DFT-HSE06 run on Pb6SSe5 (C2/m), +1% biaxial strain in the (100) plane, other dimensions held finished: lowest optical phonon at the zone centre (negative if imaginary) = -33.24 cm⁻¹
rev-vdW-DF2 run on rhombohedral AlTe (R3m) finished: volume = 31.4 Å³/atom
r²SCAN+D3(BJ) run on PbFCl-type LaSeF (remark: without LO-TO splitting) finished: highest zone-center phonon = 301 cm-1
DFT-PBEsol run on monoclinic Ru4Al9In3 (P2/m) finished: formation energy = -0.35 eV/atom
DFT-PBEsol run on tetragonal MgY2ScC (P4/mmm) finished: lowest optical phonon at the zone centre (negative if imaginary) = 113.9 cm⁻¹
DFT-HSE06 run on tetragonal MgIr4Zn2Ga (P4/mmm) finished: formation energy = -0.41 eV/atom
r²SCAN+SOC run on orthorhombic Ti2RuSi2 (Immm) finished: volume = 14.7 Å³/atom
DFT-PBEsol run on tetragonal perovskite PbTiO3, +3% biaxial strain in (100), no Poisson relaxation finished: calculated smallest direct gap = 2.526 eV
DFT-PBEsol run on hexagonal LaPd3Au2 (P6/mmm), in the SrPd3Au2 lattice finished: calculated band gap = 0.00 eV
DFT-PBEsol run on TaNbSiC3 (P3m1), on the lattice of TaCrSiC3 finished: density of states within about 0.2 eV of the Fermi level = 0.392 states/eV per atom
LAK run on tetragonal TiNb2Ru3 (P4/mmm) finished: density of states within about 0.2 eV of the Fermi level = 1.001 states/eV per atom
rMGGAC run on rhombohedral NaPSe2 (R-3m) (remark: doubtful) finished: hole mass (harmonic mean over directions) = 0.689 m_e
rVV10 run on tetragonal Ag2LaPtGa (I4mm) finished: volume = 21.7 Å³/atom
PET-OMat-S (machine-learned potential) run on tetragonal K2PdH2 (I4/mmm) finished: bulk modulus = 18 GPa
DFT-HSE06 run on orthorhombic Sr2Mn2SnGe (Imma) (remark: not the ground state) finished: density of states within about 0.4 eV of the Fermi level = 0.258 states/eV per atom, spin polarisation near the Fermi level = -32.81 %, largest spin moment on one atom = 4.567 μB
mTASK run on monoclinic SnSiSe3 (P21/c) finished: hole mass (harmonic mean over directions) = 0.826 m_e
DFT-PBEsol run on tetragonal Ba3Mn2S6 (I4/mmm) (remark: without LO-TO splitting) finished: highest zone-center phonon = 356 cm-1
PBEsol+D3(BJ) run on monoclinic CsRbH4As2 (Pm) finished: hole mass (harmonic mean over directions) = 0.541 m_e
DFT-r2SCAN run on monoclinic Zn4SSe3 (Cm), under biaxial strain of -1% in the (001) plane finished: calculated smallest direct gap = 1.986 eV
DFT-r2SCAN run on tetragonal La2Ag (I4/mmm) finished: formation energy = -0.15 eV/atom
DFT-PBEsol run on Nb2Zn (I4/mcm) finished: density of states within about 0.2 eV of the Fermi level = 0.787 states/eV per atom, shear modulus (Hill average) = 89.03 GPa, Young's modulus (Hill average) = 228.6 GPa, elastic constant C11 = 261.2 GPa, elastic constant C12 = 137.9 GPa, elastic constant C13 = 130.2 GPa
DFT-PBEsol run on monoclinic In3Al2Ga2SbAs6 (Cm) finished: bulk modulus = 60 GPa
HISS run on hexagonal close-packed Ti, under biaxial strain of +2.4% in the (10-10) plane finished: density of states within about 0.2 eV of the Fermi level = 0.570 states/eV per atom, mean Fermi velocity = 4.222 10⁵ m/s, energy relative to the unstrained cell = 15.33 meV/atom, mean in-plane stress, positive in tension = 6.142 GPa
optB88-vdW run on orthorhombic Ti3P4 (Pnma) (remark: doubtful: it includes the strain energy of another functional's geometry) finished: formation energy = -0.90 eV/atom
DFT-r2SCAN run on monoclinic Cs2K3NaH4F2 (C2), under biaxial strain of +0.5% in the (001) plane finished: volume = 23.5 Å³/atom
DFT-r2SCAN run on rhombohedral Sc2In2Y3N7 (R3m) finished: density = 6.191 g/cm³, mean distance to the nearest neighbour = 2.343 Å, lattice constant a = 3.356 Å, lattice constant c = 56.45 Å, mean distance from the Y site to its 6 nearest neighbours = 2.393 Å
DFT-r2SCAN run on orthorhombic Na2AlI3 (Immm) (remark: without LO-TO splitting) finished: highest zone-center phonon = 137 cm-1
DFT-r2SCAN run on rhombohedral CdSiF6 (R-3) (remark: doubtful) finished: hole mass (harmonic mean over directions) = 2.674 m_e
DFT-PBEsol run on hexagonal ZnTe (P6422), +2.25% shear, axes [0001] and [1-100] (remark: without LO-TO splitting) finished: highest zone-center phonon = 202 cm-1 [expt.: unstrained ZnTe (zinc blende, F-43m): highest zone-centre phonon 177 cm⁻¹ (single crystal, 300 K, off-resonance Raman)]
DFT-PBEsol run on monoclinic BaCaH2O2At2 (Cm) finished: electron effective mass = 0.25 m_e
SevenNet-0 (machine-learned potential) run on tetragonal Au4Al3 (I4/mmm) finished: volume = 17.1 Å³/atom
DFT-PBEsol run on tetragonal MgCu4P2 (P42/mnm), -2.4% biaxial strain in (001), no Poisson relaxation finished: lowest optical phonon at the zone centre (negative if imaginary) = 88.62 cm⁻¹